formula; symmetry; system; experiment; theory; remark; result
MgZn4S3Se2; R3m; +1.2% uniaxial strain along [1-100]; -; PBEsol; -; static dielectric constant 9
HfSn2S6 (hafnium tin sulfide); No. 148; -; -; PET-OMAD-S+D3(BJ) (machine-learned potential); -; volume 21 Å³ per atom
hexagonal LiIO3; -; +0.8% equibiaxial strain in (0001); unstrained LiIO3 (P63): band gap 4.43 eV (experimental indirect gap at room temperature); PBEsol+D3(BJ); -; calculated band gap 3.7 eV
ZrTiN2 (zirconium titanium nitride); No. 174; -; -; TPSS; -; density of states within about 0.4 eV of the Fermi level 0.588 states/eV per atom
K3 Rb3 S1 Se3 Te2; No. 146; -; -; LDA; -; volume 35 Å³ per atom
Be1 S2 Se1 Te1 Zn3; No. 25; -; -; r²SCAN; -; volume 21 Å³ per atom
BaCa2P2; P-3m1; -1.5% uniaxial strain along [11-20]; -; r²SCAN; -; "lowest optical phonon at the zone centre (negative if imaginary) 81.07 cm⁻¹; mean electronic relative permittivity 6.083; long-wavelength refractive index (mean over directions) 2.466"
Mo2AlNi; Cmmm; -; -; LDA; doubtful; density of states within about 0.2 eV of the Fermi level 0.800 states/eV per atom
V5Ni intermetallic; No. 65; at a pressure of 3 GPa; -; PET-OMat-S (machine-learned potential); -; lowest optical phonon at the zone centre (negative if imaginary) 146.7 cm⁻¹
N6 P1 V1 Zn4; No. 8; -; -; HSE06; -; formation energy -0.5 eV per atom
Sc2InYN4 (scandium indium yttrium nitride); No. 166; -; -; PET-OMat-S+D3(BJ) (machine-learned potential); -; bulk modulus 181 GPa
MnHfF6 (manganese hafnium fluoride); No. 148; lattice parameters set to MnTiF6 values; -; MVS; -; largest spin moment on one atom 4.642 μB
Ca2LaAlN (calcium lanthanum aluminum nitride); No. 123; lattice parameters set to Ca2LaInN values; -; r²SCAN; -; resistivity times mean free path, ρλ (along c) 13.95 10⁻¹⁶ Ω m²
IrPdCuGa intermetallic; No. 216; +1% equibiaxial strain in (001); -; PBEsol; -; lowest optical phonon at the zone centre (negative if imaginary) 140.7 cm⁻¹
CaYAgGa; F-43m; -; -; LDA; doubtful: it includes the strain energy of another functional's geometry; formation energy -0.4 eV per atom
ZrRhPtIn; I-4m2; -; -; PET-OMat-S (machine-learned potential); -; "shear modulus (Hill average) 61.06 GPa; Young's modulus (Hill average) 162.7 GPa; elastic constant C11 208.8 GPa; elastic constant C12 137.2 GPa; elastic constant C13 128.6 GPa; elastic constant C33 248.8 GPa"